- zinc-blende SiGe (F-43m, cubic), at 6 GPa: PBEsol on HSE06 bands + SOC electron mobility at 300 K (mean over directions) 1008 cm²/(V s), hole mobility at 300 K (mean over directions) 1520 cm²/(V s)
- RuGa2 (Fddd, orthorhombic): PBEsol on HSE06 bands + SOC electron mobility at 300 K (mean over directions) 13.65 cm²/(V s), hole mobility at 300 K (mean over directions) 692.5 cm²/(V s) [lab value: hole mobility 129 cm²/(V s) (polycrystal, 95% dense, 1.1e+18 carriers per cm³, 300 K, Hall mobility, Hall effect)]
- InGaAl2P4 (Amm2, orthorhombic): PBEsol on HSE06 bands + SOC electron mobility at 300 K (mean over directions) 245.0 cm²/(V s), electron mobility at 300 K (in the strained plane, on average) 216.5 cm²/(V s), electron mobility at 300 K (normal to the strained plane) 301.9 cm²/(V s), hole mobility at 300 K (mean over directions) 223.7 cm²/(V s), hole mobility at 300 K (in the strained plane, on average) 248.9 cm²/(V s), hole mobility at 300 K (normal to the strained plane) 173.1 cm²/(V s)
- ZnAlPS (R3m, rhombohedral): PBEsol on HSE06 bands + SOC (remark: doubtful) electron mobility at 300 K (mean over directions) 200.2 cm²/(V s), electron mobility at 300 K (in the basal plane) 203.4 cm²/(V s), electron mobility at 300 K (along c) 193.6 cm²/(V s), hole mobility at 300 K (mean over directions) 67.38 cm²/(V s), hole mobility at 300 K (in the basal plane) 88.30 cm²/(V s), hole mobility at 300 K (along c) 25.54 cm²/(V s)
- CaGaPO (P3m1, trigonal): PBEsol on HSE06 bands + SOC electron mobility at 300 K (mean over directions) 113.5 cm²/(V s), electron mobility at 300 K (in the basal plane) 150.7 cm²/(V s), electron mobility at 300 K (along c) 39.19 cm²/(V s), hole mobility at 300 K (mean over directions) 79.58 cm²/(V s), hole mobility at 300 K (in the basal plane) 110.3 cm²/(V s), hole mobility at 300 K (along c) 18.03 cm²/(V s)
- GeSi2 (P3m1), +1.2% uniaxial strain along [0001]: PBEsol on HSE06 bands + SOC (remark: doubtful) electron mobility at 300 K (mean over directions) 1019 cm²/(V s), electron mobility at 300 K (along the stress) 1128 cm²/(V s), electron mobility at 300 K (across the stress, on average) 964.4 cm²/(V s), hole mobility at 300 K (mean over directions) 2219 cm²/(V s), hole mobility at 300 K (across the stress, on average) 2955 cm²/(V s)
- ScGaN2 (R-3m): PBEsol on HSE06 bands + SOC (remark: doubtful) electron mobility at 300 K (mean over directions) 256.7 cm²/(V s), electron mobility at 300 K (in the basal plane) 248.8 cm²/(V s), electron mobility at 300 K (along c) 272.4 cm²/(V s), hole mobility at 300 K (mean over directions) 109.1 cm²/(V s), hole mobility at 300 K (in the basal plane) 47.15 cm²/(V s), hole mobility at 300 K (along c) 233.0 cm²/(V s)
- Be3ZnO4 (I-42m): PBEsol on HSE06 bands + SOC electron mobility at 300 K (mean over directions) 267.7 cm²/(V s), electron mobility at 300 K (in the basal plane) 272.0 cm²/(V s), electron mobility at 300 K (along c) 259.2 cm²/(V s)
- Mg3ZnO4 (P-6m2, hexagonal): PBEsol on HSE06 bands + SOC electron mobility at 300 K (mean over directions) 217.1 cm²/(V s), electron mobility at 300 K (in the basal plane) 229.7 cm²/(V s), electron mobility at 300 K (along c) 192.0 cm²/(V s)
- GeC (P-6m2), -1% biaxial strain in the (0001) plane: PBEsol on HSE06 bands + SOC electron mobility at 300 K (mean over directions) 838.7 cm²/(V s), electron mobility at 300 K (in the strained plane, on average) 777.7 cm²/(V s), electron mobility at 300 K (normal to the strained plane) 960.7 cm²/(V s), hole mobility at 300 K (mean over directions) 235.8 cm²/(V s), hole mobility at 300 K (in the strained plane, on average) 350.6 cm²/(V s), hole mobility at 300 K (normal to the strained plane) 6.119 cm²/(V s)
- BSi2As (I-42d, tetragonal): PBEsol on HSE06 bands + SOC electron mobility at 300 K (mean over directions) 750.1 cm²/(V s), electron mobility at 300 K (in the basal plane) 1090 cm²/(V s), electron mobility at 300 K (along c) 71.21 cm²/(V s), hole mobility at 300 K (mean over directions) 864.4 cm²/(V s), hole mobility at 300 K (in the basal plane) 841.0 cm²/(V s), hole mobility at 300 K (along c) 911.0 cm²/(V s)
- Ga4P3Sb (I-42m, tetragonal): PBEsol on HSE06 bands + SOC electron mobility at 300 K (mean over directions) 1919 cm²/(V s), electron mobility at 300 K (in the basal plane) 2041 cm²/(V s), electron mobility at 300 K (along c) 1674 cm²/(V s), hole mobility at 300 K (mean over directions) 395.7 cm²/(V s), hole mobility at 300 K (in the basal plane) 408.6 cm²/(V s), hole mobility at 300 K (along c) 369.9 cm²/(V s)
- AlBP2 (P3m1, trigonal): PBEsol on HSE06 bands + SOC electron mobility at 300 K (mean over directions) 655.7 cm²/(V s), electron mobility at 300 K (in the basal plane) 592.6 cm²/(V s), electron mobility at 300 K (along c) 781.9 cm²/(V s), electron mobility at 300 K (along the stress) 592.6 cm²/(V s), electron mobility at 300 K (across the stress, on average) 687.2 cm²/(V s), hole mobility at 300 K (mean over directions) 301.1 cm²/(V s)
- SnPtS4 (P-3m1, trigonal), +4.5% uniaxial strain along [1-100]: PBEsol on HSE06 bands + SOC electron mobility at 300 K (mean over directions) 115.6 cm²/(V s), electron mobility at 300 K (along the stress) 155.5 cm²/(V s), electron mobility at 300 K (across the stress, on average) 95.68 cm²/(V s), hole mobility at 300 K (mean over directions) 28.47 cm²/(V s), hole mobility at 300 K (along the stress) 17.64 cm²/(V s), hole mobility at 300 K (across the stress, on average) 33.89 cm²/(V s)
- MgGa2SiN4 (I-42m): PBEsol on HSE06 bands + SOC electron mobility at 300 K (mean over directions) 647.8 cm²/(V s), electron mobility at 300 K (in the basal plane) 680.3 cm²/(V s), electron mobility at 300 K (along c) 582.9 cm²/(V s), hole mobility at 300 K (mean over directions) 59.68 cm²/(V s), hole mobility at 300 K (in the basal plane) 47.41 cm²/(V s), hole mobility at 300 K (along c) 84.24 cm²/(V s)
- Mg3BN3 (P4/mmm), +2% uniaxial strain along [001]: PBEsol on HSE06 bands + SOC electron mobility at 300 K (mean over directions) 166.8 cm²/(V s), electron mobility at 300 K (along the stress) 106.7 cm²/(V s), electron mobility at 300 K (across the stress, on average) 196.9 cm²/(V s)
- BaBePH (P3m1, trigonal): PBEsol on HSE06 bands + SOC electron mobility at 300 K (mean over directions) 38.57 cm²/(V s), electron mobility at 300 K (in the basal plane) 41.85 cm²/(V s), electron mobility at 300 K (along c) 32.03 cm²/(V s), hole mobility at 300 K (mean over directions) 39.34 cm²/(V s), hole mobility at 300 K (in the basal plane) 47.14 cm²/(V s), hole mobility at 300 K (along c) 23.73 cm²/(V s)
- Sc2InAlN4 (Pm, monoclinic), +1% biaxial strain in the (010) plane: PBEsol on HSE06 bands + SOC electron mobility at 300 K (mean over directions) 426.0 cm²/(V s), electron mobility at 300 K (in the strained plane, on average) 373.8 cm²/(V s), electron mobility at 300 K (normal to the strained plane) 530.4 cm²/(V s), hole mobility at 300 K (mean over directions) 10.67 cm²/(V s), hole mobility at 300 K (in the strained plane, on average) 14.84 cm²/(V s), hole mobility at 300 K (normal to the strained plane) 2.346 cm²/(V s)
- GeSiC2 (R3m, rhombohedral), at 10 GPa: PBEsol on HSE06 bands + SOC (remark: doubtful) electron mobility at 300 K (mean over directions) 997.5 cm²/(V s), electron mobility at 300 K (in the basal plane) 884.4 cm²/(V s), electron mobility at 300 K (along c) 1224 cm²/(V s), hole mobility at 300 K (mean over directions) 343.8 cm²/(V s), hole mobility at 300 K (in the basal plane) 488.8 cm²/(V s), hole mobility at 300 K (along c) 53.71 cm²/(V s)
- Al2BAs3 (I-4m2, tetragonal), at 2 GPa: PBEsol on HSE06 bands + SOC electron mobility at 300 K (mean over directions) 458.4 cm²/(V s), electron mobility at 300 K (in the basal plane) 617.9 cm²/(V s), electron mobility at 300 K (along c) 139.2 cm²/(V s), hole mobility at 300 K (mean over directions) 698.0 cm²/(V s), hole mobility at 300 K (in the basal plane) 759.8 cm²/(V s), hole mobility at 300 K (along c) 574.5 cm²/(V s)
- RbMgAgTe2 (I-4m2, tetragonal): PBEsol on HSE06 bands + SOC electron mobility at 300 K (mean over directions) 203.1 cm²/(V s), electron mobility at 300 K (in the basal plane) 207.3 cm²/(V s), electron mobility at 300 K (along c) 194.4 cm²/(V s)
- LiTiRuP (F-43m, cubic): PBEsol on HSE06 bands + SOC electron mobility at 300 K (mean over directions) 74.46 cm²/(V s), hole mobility at 300 K (mean over directions) 82.00 cm²/(V s)
- MgZnTe2 (P3m1, trigonal): PBEsol on HSE06 bands + SOC electron mobility at 300 K (mean over directions) 639.8 cm²/(V s), electron mobility at 300 K (in the basal plane) 690.1 cm²/(V s), electron mobility at 300 K (along c) 539.1 cm²/(V s), hole mobility at 300 K (mean over directions) 75.78 cm²/(V s), hole mobility at 300 K (in the basal plane) 93.54 cm²/(V s), hole mobility at 300 K (along c) 40.24 cm²/(V s)
- h-BN-type MgO, -0.75% biaxial strain in the (11-20) plane: PBEsol on HSE06 bands + SOC electron mobility at 300 K (mean over directions) 288.1 cm²/(V s), electron mobility at 300 K (in the strained plane, on average) 281.7 cm²/(V s), electron mobility at 300 K (normal to the strained plane) 301.0 cm²/(V s) [lab value: unstrained MgO (rocksalt, Fm-3m): electron mobility 10 cm²/(V s) (300 K, Hall mobility)]
- WMoS3Se (P3m1, trigonal): PBEsol on HSE06 bands + SOC electron mobility at 300 K (mean over directions) 233.2 cm²/(V s), electron mobility at 300 K (in the basal plane) 349.8 cm²/(V s), electron mobility at 300 K (along c) 0.056 cm²/(V s), electron mobility at 300 K (along the stress) 0.056 cm²/(V s), electron mobility at 300 K (across the stress, on average) 349.8 cm²/(V s), hole mobility at 300 K (mean over directions) 333.6 cm²/(V s)
- SnC (P42/mnm, tetragonal): PBEsol on HSE06 bands + SOC electron mobility at 300 K (mean over directions) 5325 cm²/(V s), electron mobility at 300 K (in the basal plane) 5107 cm²/(V s), electron mobility at 300 K (along c) 5760 cm²/(V s)
- B3N2As (I-4m2), -1.2% uniaxial strain along [001]: PBEsol on HSE06 bands + SOC electron mobility at 300 K (mean over directions) 556.1 cm²/(V s), electron mobility at 300 K (along the stress) 124.6 cm²/(V s), electron mobility at 300 K (across the stress, on average) 771.8 cm²/(V s), hole mobility at 300 K (mean over directions) 108.5 cm²/(V s), hole mobility at 300 K (along the stress) 29.03 cm²/(V s), hole mobility at 300 K (across the stress, on average) 148.3 cm²/(V s)
- ScAuGe (F-43m, cubic), +0.8% uniaxial strain along [111]: PBEsol on HSE06 bands + SOC electron mobility at 300 K (mean over directions) 189.7 cm²/(V s), electron mobility at 300 K (along the stress) 196.4 cm²/(V s), electron mobility at 300 K (across the stress, on average) 186.3 cm²/(V s), hole mobility at 300 K (mean over directions) 989.8 cm²/(V s), hole mobility at 300 K (along the stress) 598.9 cm²/(V s), hole mobility at 300 K (across the stress, on average) 1185 cm²/(V s)
- K2PtS2 (Immm, orthorhombic): PBEsol on HSE06 bands + SOC electron mobility at 300 K (mean over directions) 12.71 cm²/(V s)
- NaLi2As (R3m): PBEsol on HSE06 bands + SOC electron mobility at 300 K (mean over directions) 276.3 cm²/(V s), electron mobility at 300 K (in the basal plane) 238.7 cm²/(V s), electron mobility at 300 K (along c) 351.5 cm²/(V s), hole mobility at 300 K (mean over directions) 33.28 cm²/(V s), hole mobility at 300 K (in the basal plane) 49.68 cm²/(V s), hole mobility at 300 K (along c) 0.482 cm²/(V s)
- HfZrRh2Sb2 (R3m, rhombohedral): PBEsol on HSE06 bands + SOC electron mobility at 300 K (mean over directions) 32.64 cm²/(V s), electron mobility at 300 K (in the basal plane) 33.00 cm²/(V s), electron mobility at 300 K (along c) 31.93 cm²/(V s), hole mobility at 300 K (mean over directions) 146.3 cm²/(V s), hole mobility at 300 K (in the basal plane) 146.0 cm²/(V s), hole mobility at 300 K (along c) 146.9 cm²/(V s)
- ZnSiN2 (P3m1, trigonal): PBEsol on HSE06 bands + SOC electron mobility at 300 K (mean over directions) 500.9 cm²/(V s), electron mobility at 300 K (in the basal plane) 540.6 cm²/(V s), electron mobility at 300 K (along c) 421.6 cm²/(V s), hole mobility at 300 K (mean over directions) 30.55 cm²/(V s), hole mobility at 300 K (in the basal plane) 40.02 cm²/(V s), hole mobility at 300 K (along c) 11.62 cm²/(V s)